Computed values

When a neutral magnesium-site vacancy (V_Mg) (site 1 of 3) in ordered Mg0.375Cd0.625Te (Pm) (32-atom cell, chemical potentials of the pure elements) is calculated with r²SCAN+D3(BJ)-ATM (remark: doubtful: it includes the strain energy of another functional's geometry), the defect formation energy is 4.20 eV.
When a neutral ruthenium-site vacancy (V_Ru) in GaIr6Ru (P4/mmm) (32-atom host supercell) is calculated with HSE12, the N(E) within ~0.4 eV of EF is 0.559 states/eV per atom.
When Mn substituting for W in hexagonal WO3 (P6/mmm) (16.7% Mn) is calculated with hybrid DFT (HSE06), the calculated max. energy gap near EF is 0.830 eV, the calculated highest occupied to lowest unoccupied eigenvalue gap is 0.238 eV, the net magnetic moment of the simulation cell (spin only) is 1 μ_B and the largest on-site spin moment is 2.822 μ_B. As measured, WO3 (hexagonal, P6/mmm) has a band gap of 2.74 eV (nanostructure, UV-vis diffuse reflectance).
We ran OFR2 on the (1 1 0) surface plane of BeGeN2 (I-42d) (d_slab = 8.9 Å) and found that its calculated minimum vertical band gap is 2.142 eV. In experiments on bulk BeGeN2 (Pmc21), the band gap is 4.9 eV (powder, diffuse reflectance).
We ran r²SCAN+D4 on the (11-20) surface of CdInPSe (R3m) (4.2 Å film) and found that its E_vac − E_VBM is 5.82 eV.
We ran hybrid DFT (HSE06) on C4Mo3N2Ta3 (P2) and found that its mean atomic volume is 10.5 Å3/atom.
We ran mBEEF on Ga2GeSe (I-42d) and found that its ΔHf is -0.28 eV/atom.
We ran DFT (r2SCAN) on Ti substituting for V in TaNb4VN6 (R3) (1 in 4) and found that its N(E) within ~0.4 eV of EF is 0.239 states/eV per atom.
When CGe2Si3Sn2 (Pm) is calculated with DFT (r2SCAN), the density is 4.690 g cm⁻³, the mean distance to the closest neighbouring atom is 2.218 Å, the lattice constant a is 6.765 Å, the unit-cell parameter b is 3.923 Å, the lattice constant c is 6.825 Å and the conventional-cell β is 110.5 °.
We ran AM05 on B2V3 (P4/mbm) and found that its N(E) within ~0.4 eV of EF is 0.405 states/eV per atom.
When a bismuth substitutional on antimony (Bi_Sb) (site 3 of 5) in AsGa4In2Sb5 (P3m1) (on 1 of 15 sublattice sites) is calculated with AM05 (remark: doubtful: it includes the strain energy of another functional's geometry), the substitution energy E_sub is 0.45 eV.
We ran MACE-MPA-0 (machine-learned potential) on Pb substituting for Sn in LiScPdSn (F-43m) (1 in 8) and found that its substitution energy E_sub is 0.73 eV.